DFT results

Q: What does r2SCAN+rVV10 give for tetragonal Cu₂MgBr₄ [P4̄2m]?
A: The volume is 25.3 Å³ per atom.

Task: estimate the r2SCANh result for monoclinic Na₂TiTeO₆ [P2₁/c].
Answer: calculated least direct gap 3.52 eV and density 4.89 g/cm³

Q: What does r2SCAN give for TaW [Pm-3m]?
A: The formation energy is -0.10 eV per atom.

Q: What does PBE give for monoclinic Sr₂TaVO₆ [C2/m]?
A: The volume is 12.6 Å³ per atom.

Measurements on Sc2O3 (Ia-3) find a cohesive energy of 7.03 eV per atom (with the zero-point motion left in, extrapolated to 0 K, from enthalpies of formation and atomisation). Measurements on Sc2O3 (cubic, Ia-3) find a density of 3.864 g/cm³ (298 K).
Q: What does PBE give for orthorhombic Sc₂O₃ [Immm]?
A: The density is 3.59 g/cm³ and the cohesive energy is 7.00 eV/atom.

Q: What does r2SCAN+rVV10 give for hexagonal PrAl₃C₃ [P6₃/mmc]?
A: The density is 4.63 g/cm³, the energy above competing phases is 9 meV/atom and the states at Fermi level is 0.06 per eV per atom.

Q: What does r2SCAN+rVV10 give for orthorhombic Rb₃(OH)₃·2H₂O [Imm2]?
A: The volume is 13.5 Å³ per atom.

Q: What does r2SCAN+rVV10 give for triclinic Mg₂In₂Se₅ [P1]?
A: The magnetic moment is 0.00 μB per atom.

Q: What does r2SCAN give for monoclinic KRuF₅ [C2/m]?
A: The calculated least direct gap is 0.77 eV.

Task: estimate the r2SCAN+rVV10 result for monoclinic Cs₂LaLuO₄ [C2/m].
Answer: density 6.96 g/cm³, energy above competing phases 22 meV/atom and cohesive energy 5.59 eV/atom

Q: What does GW (G0W0 from r2SCAN) give for orthorhombic Cs₂Pt₃S₄ [Fmmm] (start: r²SCAN)?
A: The calculated band gap is 2.79 eV.

Task: estimate the r2SCAN+U result for Cs2LiCr3F10 [P-1] (remark: the magnetic order is undecided).
Answer: largest atomic moment 3.08 μB, magnetisation 0.51 T and lead of parallel spins over the best other order 0.1 meV per magnetic atom

Q: What does r2SCAN give for tetragonal Cs₂PbI₂Cl₂ [I4/mmm]?
A: The electronic permittivity by r2SCAN is 3.49.

Q: What does r2SCAN give for rhombohedral PtRuF₆ [R3̄]?
A: The largest atomic moment is 1.16 μB, the magnetisation is 0.00 T and the lead of parallel spins over the best other order is -69 meV per magnetic atom.

Q: What does r2SCAN give for monoclinic Mg₂CdWN₄ [Pc]?
A: The density is 6.10 g/cm³ and the cohesive energy is 4.70 eV/atom.

Task: estimate the PBE result for orthorhombic Pt₇Ga₃ [Pmc2₁].
Answer: volume 15.3 Å³ per atom

Task: estimate the r2SCAN+U result for monoclinic MnGa₄O₈ [C2/m].
Answer: volume 10.9 Å³ per atom

Task: estimate the r2SCAN+rVV10 result for rhombohedral LiVF₃ [R3̄].
Answer: volume 10.4 Å³ per atom

Q: What does r2SCAN give for cubic Y₃CdN [Pm3̄m]?
A: The shear modulus is 65.9 GPa and the Young's modulus is 158 GPa.

Task: estimate the r2SCAN result for cubic VI₂ [Fd3̄m].
Answer: magnetic moment 1.00 μB per atom

Q: What does r2SCAN give for orthorhombic TiRuAs [Ima2]?
A: The volume is 14.8 Å³ per atom.

Task: estimate the r2SCAN+U result for tetragonal MnFe₂O₃ [P4̄m2].
Answer: formation energy -1.55 eV per atom

Q: What does HSE06 give for trigonal AcCmO₃ [P3m1]?
A: The calculated least direct gap is 4.83 eV.

Task: estimate the r2SCAN result for tetragonal LiCaBN₂ [P4/nmm].
Answer: volume 12.5 Å³ per atom

Q: What does r2SCAN+rVV10 give for tetragonal Ba₂SiP₄ [I4̄2d]?
A: The formation energy is -0.97 eV per atom.

When LuTaO4 (P2/c) is measured, the volume is 11.92 Å³/atom (diffraction).
Task: estimate the r2SCANh result for orthorhombic LuTaO₄ [Pnna].
Answer: volume 11.7 Å³ per atom

Task: estimate the r2SCAN result for monoclinic IrBS₃ [C2/m].
Answer: density 6.59 g/cm³, energy above competing phases 158 meV/atom and cohesive energy 4.78 eV/atom

Task: estimate the r2SCAN result for rhombohedral LuScAs₂ [R3̄m].
Answer: formation energy -1.64 eV per atom

Q: What does the RPA on formation and cohesion (on PBEsol's orbitals) give for Cu2SeS3 [Pm]?
A: The formation energy by the RPA is -0.14 eV per atom and the cohesive energy by the RPA is 2.94 eV per atom.

Task: estimate the r2SCAN+rVV10 result for Hg4AsI [P4/nbm].
Answer: formation energy -0.01 eV per atom

Q: What does r2SCAN give for orthorhombic ordered Hg₀.₅Cd₀.₅O [Cmcm]?
A: The formation energy is -0.82 eV per atom.

Q: What does r2SCAN give for hexagonal MnFe₂Co₃ [P6̄2m]?
A: The volume is 11.5 Å³ per atom.